How well do first-principles methods describe CdAl2S4 (I-4)?

Band gap
- calculated, PBE: 3.11 eV
- calculated, LDA: 2.89 eV
- calculated, HSE06@PBE: 4.15 eV
- experiment: 4.2 eV (tetragonal, approximate)
- experiment: 3.94 eV (optical gap, assuming a direct transition, at 85 K, from optical transmittance and reflectance, on a single crystal)
- experiment: 3.82 eV (single crystal, 295 K, transmittance and reflectance)

Lattice constant a
- calculated, LDA: 5.448 Å
- experiment: 5.55 Å (defect chalcopyrite, 298 K)
- experiment: 5.553 Å (tetragonal)
- experiment: 5.564 Å (defect chalcopyrite, 298 K)

Lattice constant c
- calculated, LDA: 10.09 Å
- experiment: 10.103 Å (diffraction)
- experiment: 10.076 Å (295 K, synchrotron powder XRD)
- experiment: 10.3 Å (defect chalcopyrite, 298 K)
- experiment: 10.32 Å (tetragonal)